compound; space group; case; measured; method; volume per atom [Å³/atom]
Ti2CdPb; Pmmm; +1.5% biaxial strain in the (001) plane; -; GGA-PBEsol; 19.3
cubic Laves phase NaAu₂; -; under 2.5 GPa pressure; NaAu2 (Fd-3m) at ambient pressure: volume 20.16 Å³/atom (diffraction); MACE-MPA-0 (machine-learned potential); 20.3
ordered NbW₀.₅Mo₀.₅Se₄; #44; -; -; GFN1-xTB (tight binding); 18.5
ordered InP₀.₂₅As₀.₇₅; #25; under biaxial strain of +3.6% in the (001) plane; -; GFN1-xTB (tight binding); 28.2